Computed values

At the r²SCAN level, the indium niobium oxide InNb3O9 (Pmc21, no. 26) shows a volume of 12.8 Å³/atom.
At the HSE06 level, silicon(II) sulfide (Cmcm, no. 63) shows a volume of 25.5 Å³/atom.
At the r²SCAN level, CaCu6Ge2 (P4/mmm) shows a volume of 14.7 Å³/atom.
According to PBEsol, the Li-Ba-Sn compound LiBa2Sn6 (P-3m1, no. 164) has a volume of 28.6 Å³/atom.
At the r²SCAN level, the calcium gold nitride Ca2AuN (Cmcm, no. 63) shows a volume of 19.7 Å³/atom. Experiment gives it a volume of 19.89 Å³/atom (diffraction).
According to r²SCAN, As1 F1 Mn1 Sr1 (P4/nmm, no. 129) has a volume of 19.4 Å³/atom.
According to r²SCAN, the Mn-Cu compound MnCu3 (Pm-3m, no. 221) has a volume of 12.4 Å³/atom.
According to PBEsol, CaMg4Ir (Pmma) has a volume of 22.7 Å³/atom.
At the r²SCAN level, Pd8Au2Al (C2/m) shows a volume of 15.2 Å³/atom.
According to r²SCAN, Mn2CrI4Br2 (C2/m) has a volume of 32.9 Å³/atom.
At the r²SCAN level, Cu2 Ge1 S1 Se2 (Imm2, no. 44) shows a volume of 20.4 Å³/atom.
According to r²SCAN, the La-Ni-Pb compound La5NiPb3 (P63/mcm, no. 193) has a volume of 32.2 Å³/atom.
According to r²SCAN, the Y-Ni-Al compound YNiAl4 (Cmcm, no. 63) has a volume of 17.1 Å³/atom.
At the r²SCAN level, the Nd-Lu compound Nd3Lu (Pm-3m, no. 221) shows a volume of 33.7 Å³/atom.
According to r2SCAN+rVV10, AgMg2InTe4 (Pmn21) has a volume of 33.5 Å³/atom.
At the r2SCAN+rVV10 level, the yttrium gallium telluride Y4GaTe3 (P2/c, no. 13) shows a volume of 28.5 Å³/atom.